{"compound": "RbMg4As3", "space_group": "P4/mmm", "method": "PET-OMat-S (machine-learned potential)", "isotropic shear modulus μ (Hill approximation) [GPa]": 15.18, "Hill-averaged Young's modulus [GPa]": 37.81, "elastic stiffness c11 [GPa]": 76.17, "elastic stiffness c12 [GPa]": 11.84, "elastic stiffness c13 [GPa]": 6.07, "elastic stiffness c33 [GPa]": 36.86}
{"compound": "TiVMo2N2", "space_group": "#44", "method": "PET-OMAD-S (machine-learned potential)", "isotropic shear modulus μ (Hill approximation) [GPa]": 119.8, "Hill-averaged Young's modulus [GPa]": 307.6, "Poisson's ratio (Hill)": 0.284, "vL (polycrystal) [km s⁻¹]": 7.127, "polycrystalline shear wave velocity [km s⁻¹]": 3.915, "θD^el [K]": 579.2}
{"compound": "Ir7In", "space_group": "#225", "method": "PET-MAD-S 1.6 (machine-learned potential)", "isotropic shear modulus μ (Hill approximation) [GPa]": 156.3, "Hill-averaged Young's modulus [GPa]": 393.1, "elastic stiffness c11 [GPa]": 422.7, "elastic stiffness c12 [GPa]": 193.2, "elastic stiffness c44 [GPa]": 192.3, "Poisson's ratio (Hill)": 0.257}
{"compound": "MnCuF6", "space_group": "R-3", "method": "CHGNet 0.3.0 (machine-learned potential)", "remark": "not the ground state", "isotropic shear modulus μ (Hill approximation) [GPa]": 25.59, "Hill-averaged Young's modulus [GPa]": 61.61, "elastic stiffness c11 [GPa]": 59.05, "elastic stiffness c12 [GPa]": 2.76, "elastic stiffness c13 [GPa]": 34.56, "elastic stiffness c33 [GPa]": 86.51}
{"compound": "Ta2WAl", "space_group": "#123", "method": "PET-OMAD-S (machine-learned potential)", "isotropic shear modulus μ (Hill approximation) [GPa]": 81.62, "Hill-averaged Young's modulus [GPa]": 214.9, "elastic stiffness c11 [GPa]": 272.2, "elastic stiffness c12 [GPa]": 176.2, "elastic stiffness c13 [GPa]": 143.5, "elastic stiffness c33 [GPa]": 288.3}
{"compound": "BaCaZn2Ge2", "space_group": "P-3m1", "method": "PET-OMat-S (machine-learned potential)", "isotropic shear modulus μ (Hill approximation) [GPa]": 29.11, "Hill-averaged Young's modulus [GPa]": 70.71, "elastic stiffness c11 [GPa]": 104.4, "elastic stiffness c12 [GPa]": 18.67, "elastic stiffness c13 [GPa]": 28.98, "elastic stiffness c33 [GPa]": 41.04}
{"compound": "CaYPtGa", "space_group": "#38", "method": "PET-OMAD-S (machine-learned potential)", "isotropic shear modulus μ (Hill approximation) [GPa]": 21.86, "Hill-averaged Young's modulus [GPa]": 58.97, "Poisson's ratio (Hill)": 0.349, "vL (polycrystal) [km s⁻¹]": 3.621, "polycrystalline shear wave velocity [km s⁻¹]": 1.745, "θD^el [K]": 206.1}
{"compound": "WPtRh", "space_group": "#129", "method": "PET-OMat-S (machine-learned potential)", "isotropic shear modulus μ (Hill approximation) [GPa]": 98.47, "Hill-averaged Young's modulus [GPa]": 260.4, "elastic stiffness c11 [GPa]": 437.8, "elastic stiffness c12 [GPa]": 113.9, "elastic stiffness c13 [GPa]": 184.9, "elastic stiffness c33 [GPa]": 353.0}
{"compound": "Li6AsBi", "space_group": "P-6m2", "method": "PBEsol", "isotropic shear modulus μ (Hill approximation) [GPa]": 24.42, "Hill-averaged Young's modulus [GPa]": 57.83, "elastic stiffness c11 [GPa]": 74.04, "elastic stiffness c12 [GPa]": 19.58, "elastic stiffness c13 [GPa]": 1.86}
{"compound": "TaNb3BiN3", "space_group": "Cm", "method": "PET-OMAD-S (machine-learned potential)", "isotropic shear modulus μ (Hill approximation) [GPa]": 78.20, "Hill-averaged Young's modulus [GPa]": 198.1, "Poisson's ratio (Hill)": 0.267, "vL (polycrystal) [km s⁻¹]": 4.930, "polycrystalline shear wave velocity [km s⁻¹]": 2.782, "θD^el [K]": 377.0}
{"compound": "BaSe2S", "space_group": "P-421m", "method": "PET-OMat-S (machine-learned potential)", "isotropic shear modulus μ (Hill approximation) [GPa]": 13.96, "Hill-averaged Young's modulus [GPa]": 36.22, "elastic stiffness c11 [GPa]": 42.91, "elastic stiffness c12 [GPa]": 32.06, "elastic stiffness c13 [GPa]": 17.42, "elastic stiffness c33 [GPa]": 49.53}
{"compound": "Zr2WV3", "space_group": "#166", "method": "PET-OMat-S (machine-learned potential)", "isotropic shear modulus μ (Hill approximation) [GPa]": 22.90, "Hill-averaged Young's modulus [GPa]": 65.04, "elastic stiffness c11 [GPa]": 158.7, "elastic stiffness c12 [GPa]": 110.1, "elastic stiffness c13 [GPa]": 123.1, "elastic stiffness c33 [GPa]": 206.3}
{"compound": "Mg3HgO4", "space_group": "C2/m", "method": "PET-MAD-S 1.6 (machine-learned potential)", "isotropic shear modulus μ (Hill approximation) [GPa]": 60.83, "Hill-averaged Young's modulus [GPa]": 159.0, "Poisson's ratio (Hill)": 0.307, "vL (polycrystal) [km s⁻¹]": 5.779, "polycrystalline shear wave velocity [km s⁻¹]": 3.051, "θD^el [K]": 460.5}
{"compound": "Sr3Lu4O9", "space_group": "R3", "method": "MACE-MPA-0 (machine-learned potential)", "isotropic shear modulus μ (Hill approximation) [GPa]": 56.64, "Hill-averaged Young's modulus [GPa]": 146.5, "elastic stiffness c11 [GPa]": 209.9, "elastic stiffness c12 [GPa]": 93.69, "elastic stiffness c13 [GPa]": 55.64, "elastic stiffness c33 [GPa]": 234.2}
{"compound": "Au5Ni", "space_group": "P4/mmm", "method": "PET-OMat-S (machine-learned potential)", "isotropic shear modulus μ (Hill approximation) [GPa]": 17.45, "Hill-averaged Young's modulus [GPa]": 50.29, "elastic stiffness c11 [GPa]": 154.7, "elastic stiffness c12 [GPa]": 134.4, "elastic stiffness c13 [GPa]": 136.7, "elastic stiffness c33 [GPa]": 153.3}
{"compound": "Y2Al2Se", "space_group": "#166", "method": "PET-OMat-S (machine-learned potential)", "isotropic shear modulus μ (Hill approximation) [GPa]": 43.97, "Hill-averaged Young's modulus [GPa]": 107.5, "elastic stiffness c11 [GPa]": 145.5, "elastic stiffness c12 [GPa]": 43.95, "elastic stiffness c13 [GPa]": 36.92, "elastic stiffness c33 [GPa]": 79.57}
{"compound": "Cs2LaBiTe4", "space_group": "#10", "method": "PET-OMat-S (machine-learned potential)", "isotropic shear modulus μ (Hill approximation) [GPa]": 12.72, "Hill-averaged Young's modulus [GPa]": 32.38, "Poisson's ratio (Hill)": 0.273, "vL (polycrystal) [km s⁻¹]": 2.749, "polycrystalline shear wave velocity [km s⁻¹]": 1.536, "θD^el [K]": 145.0}
{"compound": "ordered W0.8Mo0.2C", "space_group": "#38", "method": "PET-OMAD-S (machine-learned potential)", "isotropic shear modulus μ (Hill approximation) [GPa]": 246.0, "Hill-averaged Young's modulus [GPa]": 600.8, "Poisson's ratio (Hill)": 0.221, "vL (polycrystal) [km s⁻¹]": 6.910, "polycrystalline shear wave velocity [km s⁻¹]": 4.135, "θD^el [K]": 626.4}
{"compound": "Mg2Sc6C", "space_group": "#225", "method": "PBEsol", "isotropic shear modulus μ (Hill approximation) [GPa]": 27.61, "Hill-averaged Young's modulus [GPa]": 72.22, "elastic stiffness c11 [GPa]": 74.34, "elastic stiffness c12 [GPa]": 56.87, "elastic stiffness c44 [GPa]": 56.64, "Poisson's ratio (Hill)": 0.308}
{"compound": "cubic gallium nitride", "method": "r²SCAN", "isotropic shear modulus μ (Hill approximation) [GPa]": 111.8, "Hill-averaged Young's modulus [GPa]": 281.5, "elastic stiffness c11 [GPa]": 279.1, "elastic stiffness c12 [GPa]": 153.0, "elastic stiffness c44 [GPa]": 163.9, "measured": "C11 285 GPa (4.7 K, picosecond acoustics); GaN (F-43m): Young's modulus 293 GPa (film, Berkovich nanoindentation), C12 149 GPa (film, 515 nm, 295 K, surface Brillouin scattering), C44 157.7 GPa (film, 515 nm, 295 K, surface Brillouin scattering); GaN (hexagonal, P63mc): shear modulus 121 GPa (Voigt average of measured single-crystal stiffnesses)"}
{"compound": "ordered Sr0.75Ba0.25S", "space_group": "#65", "method": "MACE-MPA-0 (machine-learned potential)", "isotropic shear modulus μ (Hill approximation) [GPa]": 30.02, "Hill-averaged Young's modulus [GPa]": 73.81, "Poisson's ratio (Hill)": 0.230, "vL (polycrystal) [km s⁻¹]": 4.788, "polycrystalline shear wave velocity [km s⁻¹]": 2.837, "θD^el [K]": 303.1}
{"compound": "ordered Hg0.5Zn0.5S0.75Te0.25", "space_group": "#156", "method": "PBEsol", "isotropic shear modulus μ (Hill approximation) [GPa]": 17.31, "Hill-averaged Young's modulus [GPa]": 47.21, "elastic stiffness c11 [GPa]": 77.16, "elastic stiffness c12 [GPa]": 44.85, "elastic stiffness c13 [GPa]": 42.09, "elastic stiffness c33 [GPa]": 112.3}
{"compound": "Ba3ZrSnPbO9", "space_group": "#156", "method": "MACE-MPA-0 (machine-learned potential)", "isotropic shear modulus μ (Hill approximation) [GPa]": 72.41, "Hill-averaged Young's modulus [GPa]": 182.6, "maximum phonon frequency at Γ (simulation cell) [cm^-1]": 706.0, "Poisson's ratio (Hill)": 0.261, "vL (polycrystal) [km s⁻¹]": 5.675, "polycrystalline shear wave velocity [km s⁻¹]": 3.227}
{"compound": "ordered Cs0.5Rb0.5I", "space_group": "#123", "method": "PBEsol", "isotropic shear modulus μ (Hill approximation) [GPa]": 7.60, "Hill-averaged Young's modulus [GPa]": 19.14, "elastic stiffness c11 [GPa]": 26.98, "elastic stiffness c12 [GPa]": 6.03, "elastic stiffness c13 [GPa]": 6.29}
{"compound": "Hg3SSe2", "space_group": "#36", "method": "Stillinger-Weber (force field)", "isotropic shear modulus μ (Hill approximation) [GPa]": 20.47, "Hill-averaged Young's modulus [GPa]": 54.81, "Poisson's ratio (Hill)": 0.339, "vL (polycrystal) [km s⁻¹]": 3.222, "polycrystalline shear wave velocity [km s⁻¹]": 1.591, "θD^el [K]": 177.1}
{"compound": "diindium pentatelluride(I)", "method": "PET-OMat-S+D3(BJ) (machine-learned potential)", "isotropic shear modulus μ (Hill approximation) [GPa]": 8.91, "Hill-averaged Young's modulus [GPa]": 23.31, "Poisson's ratio (Hill)": 0.309}
{"compound": "LaCuGa", "space_group": "#12", "method": "SevenNet-l3i5 (machine-learned potential)", "isotropic shear modulus μ (Hill approximation) [GPa]": 17.23, "Hill-averaged Young's modulus [GPa]": 46.24, "Poisson's ratio (Hill)": 0.342, "vL (polycrystal) [km s⁻¹]": 3.222, "polycrystalline shear wave velocity [km s⁻¹]": 1.579, "θD^el [K]": 189.0}
{"compound": "Na2TiTeO6", "space_group": "#148", "method": "MACE-MPA-0 (machine-learned potential)", "isotropic shear modulus μ (Hill approximation) [GPa]": 38.19, "Hill-averaged Young's modulus [GPa]": 104.9, "elastic stiffness c11 [GPa]": 265.9, "elastic stiffness c12 [GPa]": 83.39, "elastic stiffness c13 [GPa]": 74.55, "elastic stiffness c33 [GPa]": 245.7}
{"compound": "SrLaN4", "space_group": "#5", "method": "PET-OMAD-S (machine-learned potential)", "isotropic shear modulus μ (Hill approximation) [GPa]": 26.68, "Hill-averaged Young's modulus [GPa]": 71.92, "Poisson's ratio (Hill)": 0.348, "vL (polycrystal) [km s⁻¹]": 4.667, "polycrystalline shear wave velocity [km s⁻¹]": 2.255, "θD^el [K]": 306.6}
{"compound": "CdHg2MnS4", "space_group": "Cm", "method": "MACE-MPA-0 (machine-learned potential)", "remark": "not the ground state", "isotropic shear modulus μ (Hill approximation) [GPa]": 14.29, "Hill-averaged Young's modulus [GPa]": 39.04, "Poisson's ratio (Hill)": 0.365, "vL (polycrystal) [km s⁻¹]": 3.448, "polycrystalline shear wave velocity [km s⁻¹]": 1.588, "θD^el [K]": 180.9}
{"compound": "SrCaAuBi", "space_group": "#216", "method": "MACE-MPA-0 (machine-learned potential)", "isotropic shear modulus μ (Hill approximation) [GPa]": 16.29, "Hill-averaged Young's modulus [GPa]": 42.30, "elastic stiffness c11 [GPa]": 69.01, "elastic stiffness c12 [GPa]": 17.88, "elastic stiffness c44 [GPa]": 11.96, "Poisson's ratio (Hill)": 0.298}
{"compound": "Pb3Si5", "space_group": "#8", "method": "PBEsol", "isotropic shear modulus μ (Hill approximation) [GPa]": 29.63, "Hill-averaged Young's modulus [GPa]": 75.21, "maximum phonon frequency at Γ (simulation cell) [cm^-1]": 466.9, "Poisson's ratio (Hill)": 0.269, "vL (polycrystal) [km s⁻¹]": 3.974, "polycrystalline shear wave velocity [km s⁻¹]": 2.233}